Computed values

We ran PET-OMat-S+D3(BJ) (machine-learned potential) on K4OI2 in I4/mmm and found that its V/N is 34.1 Å^3/atom.
Experiment gives C (Fd-3m) a volume of 5.67 Å³/atom (323 K, diffraction). We ran GFN1-xTB (tight binding) on C (carbon) in Fd-3m and found that its V/N is 5.6 Å^3/atom.
We ran PET-MAD-S 1.6 (machine-learned potential) on PtNiGe2 in Pmc2_1 and found that its V/N is 14.9 Å^3/atom.
We ran TPSS on RuCoNi2 in P-6m2 (remark: doubtful: it includes the strain energy of another functional's geometry) and found that its ΔEf is 0.14 eV per atom.
When Y4GaN5 in R3m is calculated with SCAN, the calculated minimum vertical band gap is 1.660 eV.
When GeBi2Sb2S7 in P3m1 is calculated with vdW-DF-cx, the electron band mass is 0.23 m_0.
When α-germanium nitride is calculated with LDA, the direction-averaged hole mass mh (harmonic mean) is 1.383 m_0.
When WSSe in P-6m2 (-1.6% biaxial strain in the (0001) plane) is calculated with PBE+D3(BJ), the V/N is 18.1 Å^3/atom.
In the lab, unstrained NiTa2 (I4/mcm) shows a volume of 15.55 Å³/atom (diffraction). We ran EAM (force field) on NiTa2 in Fm-3m (uniaxial strain ∥ [001]: +1.6%) and found that its V/N is 16.6 Å^3/atom.
Measurements on unstrained LaCrGe3 (hexagonal, P63/mmc) find a saturation moment per atom of 0.25 μB. When LaCrGe3 in P6_3/mmc (+3% biaxial strain in (11-20), no Poisson relaxation) is calculated with GGA-PBE, the net magnetic moment μ is 0.30 Bohr magnetons per atom.
We ran GGA-PBEsol on HfZr3O8 in Pmm2 (remark: doubtful) and found that its direction-averaged hole mass mh (harmonic mean) is 1.503 m_0.
We ran r²SCAN on TiSiO4 (titanium orthosilicate) in F-43m and found that its G_VRH is 27.68 GPa, its Hill-averaged Young's modulus is 77.19 GPa, its elastic modulus C11 is 145.9 GPa, its elastic modulus C12 is 109.4 GPa and its elastic modulus C44 is 36.60 GPa.
We ran GGA-PBE on TiSiC2 in P6_3mc (biaxial ε∥ = +1.6%, (11-20) plane) and found that its direction-averaged hole mass mh (harmonic mean) is 1.518 m_0, its strain energy is 6.950 meV/atom and its average in-plane normal stress (+ tensile, − compressive) is 5.886 GPa.
We ran r²SCAN on Ge6SiC5 in Cm and found that its V/N is 13.3 Å^3/atom.
When NbFeCoSi in F-43m is calculated with GGA-PBEsol, the V/N is 12.2 Å^3/atom.
When Cu2SeTe in P-6m2 (uniaxial strain ∥ [0001]: -1.6%) is calculated with GGA-PBEsol, the lowest zone-center optical phonon frequency (negative if imaginary) is 84.64 1/cm.